Calculated properties

Crystal  Space group  Case  Method  Remark  Result  experiment
YSc2N3  Immm  C substituting for N (site 2 of 2), 16.7% C  PBE  doubtful  net spin magnetisation per cell 0.084 μ_B; max. atomic spin moment m_s 0.024 μ_B  -
Bi3Cu4S8Sb  #6  -  r²SCAN  -  cell volume per atom 21.7 Å³ per atom  -
CdPb3Te4  #166  point defect In(Cd), 1 in 4  PET-OMat-S (machine-learned potential)  -  substitution energy E_sub 0.02 eV  -
Zn2GeSiN4  Pc  neutral Ge-on-Zn antisite (site 1 of 2), 32-atom cell  PBE  -  mean radial shift ⟨Δr⟩ of the defect's first neighbours (negative if inward) 0.150 angstrom; greatest distance moved by any host atom 0.301 angstrom  -
rock-salt NY  -  point defect Va(N)^{0}, 32-atom cell  PBE  doubtful  net spin magnetisation per cell 0.173 μ_B; max. atomic spin moment m_s 0.004 μ_B  -
Al4As4GaP  #82  -  SevenNet-l3i5+D3(BJ) (machine-learned potential)  -  polycrystalline shear modulus in the Voigt-Reuss-Hill approximation 31.22 GPa; VRH-averaged elastic modulus E 82.54 GPa; elastic tensor component C11 111.8 GPa; elastic tensor component C12 55.76 GPa; elastic tensor component C13 64.44 GPa; elastic tensor component C33 102.8 GPa  -
As3GaIn4Sb2  #8  -  LDA  -  formation energy referenced to the Imm2 phases of In4GaSb5 and In4GaAs5 8.852 meV/atom  -
Ag3As(0001) slab  #194  7.2 Å film  PBE  -  surface energy 0.59 J/m^2  -
SrCaF4  P4/mmm  Bi substituting for Ca, 1 in 4  PET-OMat-S (machine-learned potential)  -  substitution energy E_sub 6.87 eV  -
rutile GeO2  P42/mnm  (101) surface, 7.3 Å film  PBEsol  -  surface energy 1.74 J/m^2  -
rutile HfO2(001) slab  -  19.4 Å film  vdW-DF-C09  -  electron affinity χ 1.89 eV  HfO2 (phase not stated): electron affinity 2.7 eV
AgBrCl3Li3(100) slab  #107  10.3 Å film  HSE03  -  electron affinity χ 2.80 eV  -
GaAl2Sb3  P3m1  neutral Sb vacancy (next to 4 Al), 24-atom cell, from the pure elements  PET-OMAD-S (machine-learned potential)  -  formation enthalpy 3.23 eV  -
HgTe  P3221  (10-10) surface, 13.0 Å film  PBEsol  -  valence band maximum below the vacuum level 4.90 eV  HgTe (F-43m): ionisation energy 5.5 eV (photoelectric threshold)
FHfN(001) slab  #2  15.9 Å film  PBE  -  valence band maximum below the vacuum level 5.39 eV  -
HSi3  -  sheet, with Cl for the outermost H  PBE0@PBE  -  valence band maximum below the vacuum level 6.39 eV  -
Al2GaInSeTe3(010) slab  #71  8.8 Å film  r²SCAN  -  surface energy 0.28 J/m^2  -
Al2LaO6Y  #155  point defect Va(Al)^{0}, 40-atom cell  PBEsol  -  net spin magnetisation per cell 3 μ_B; max. atomic spin moment m_s 0.327 μ_B  -
CHf2N2Zr  #44  -  PBE  -  average DOS within approximately ±0.2 eV of the Fermi level 0.268 states/eV per atom  -
epsilon-MoO3  -  sheet, 3 layers  rVV10  -  cleaving energy 0.44 J/m^2  -
B2CTe  #160  sheet, 2 layers  rev-vdW-DF2  -  cleaving energy 0.64 J/m^2  -
GeMg2N4Si  #4  -  GLLB-SC  -  theoretical energy band gap 5.78 eV  -
Hf3O8Sn  #71  point defect Bi(Hf) (site 1 of 2), 1 in 6  mBJ  -  theoretical widest band gap in the vicinity of the Fermi level 2.174 eV; theoretical ε(lowest unoccupied) − ε(highest occupied) 0.000 eV  -
AlGaInP3  #44  point defect Sn(P) (next to 2 Al and 2 In), 1 in 15  PBE  -  theoretical widest band gap in the vicinity of the Fermi level 0.663 eV; theoretical ε(lowest unoccupied) − ε(highest occupied) 0.000 eV  -
In2AlGaO6  Cm  neutral O vacancy (site 4 of 6), 30-atom cell  PBEsol  -  greatest distance moved by any host atom 0.303 angstrom  -
Al3NiRu  #107  point defect Va(Al)^{0} (next to 2 Al, 4 Ni and 4 Ru), 25-atom cell  PBE  -  mean radial shift ⟨Δr⟩ of the defect's first neighbours (negative if inward) 0.004 angstrom; greatest distance moved by any host atom 0.479 angstrom  -
TaVF  Cm  (010) surface, 6.1 Å film  PBEsol  -  work function Φ 3.35 eV  -
AsB2N  #115  point defect As(N)^{0}, 32-atom cell, from the pure elements  WC  doubtful: it includes the strain energy of another functional's geometry  formation enthalpy 0.88 eV  -
Al2InN4Sc  #6  -  PET-OMAD-S+D3(BJ) (machine-learned potential)  -  cell volume per atom 12.3 Å³ per atom  -
Pt3S3Se2Te  #8  point defect S(Se)^{0} (site 1 of 2), 27-atom cell  PBE  doubtful  average DOS within approximately ±0.4 eV of the Fermi level 0.231 states/eV per atom  -
BiCuOSe  #129  -  PBEsol  -  lattice parameter along the a axis 3.899 angstrom; length of lattice vector c 8.888 angstrom  a = 3.921, c = 8.913 Å (ZrCuSiAs-type tetragonal, powder, XRD refinement)
F12Mg4NaRb3  #229  point defect Cu(i)^{0}, 40-atom cell  PBE+U+D3  doubtful  theoretical widest band gap in the vicinity of the Fermi level 1.998 eV  -